Computed values

[PBE+D3(BJ)] rock-salt AgI: theoretical direct gap E_g,dir = 2.519 eV; vs lab value: AgI (P63mc): band gap = 2.8 eV
[HSEsol] WMoSe4, two-dimensional structure: theoretical direct gap E_g,dir = 2.128 eV
[PBE] In4AlP5 (R3m): theoretical direct gap E_g,dir = 0.779 eV; vs lab value: Al0.2In0.8P (P63mc): band gap = 1.8 eV (nanostructure, 300 K, broad cathodoluminescence peak assigned to the shell)
[GLLB-SC] YInSi2O7 (C2): theoretical direct gap E_g,dir = 6.441 eV
[LAK] Al4Sb3As (P-43m), on the lattice of Ga4Sb3As: theoretical direct gap E_g,dir = 1.515 eV
[HSE06@PBE] LiSiNO (Pca21), uniaxially strained by -2.4% along [010]: theoretical direct gap E_g,dir = 7.045 eV
[LDA] K5AgS3 (P-62m): theoretical direct gap E_g,dir = 1.028 eV
[GW (G0W0@PBE)] In2GaAlO6 (P-6m2): theoretical direct gap E_g,dir = 3.359 eV